With LDA, we obtain for trigonal Ge2S3Se in P3m1 an electronic DOS in a window of about ±0.2 eV centered on the Fermi energy of 0.176 states/eV per atom.

Calculations on trigonal WMoN2 in P3m1 (+1.5% biaxial strain in the (10-10) plane) with LDA (remark: doubtful: the k-mesh, or the interpolation on it, may be too coarse) yield an average electron speed at the Fermi level of 3.726 10⁵ m/s.

With PBE, we obtain for CdZnSeTe in R3m (-1.2% biaxial strain in the (10-10) plane) a lowest Γ-point phonon frequency excluding acoustic modes (imaginary reported as negative) of 60.98 cm⁻¹.

With PBEsol, we obtain for 2H-SiC in P63mc (remark: without LO-TO splitting) a highest-frequency Γ mode without LO–TO splitting of 824 cm⁻¹. Experimentally, SiC (3-layer polytype, F-43m) has a highest zone-centre phonon of 795 cm⁻¹ (Raman).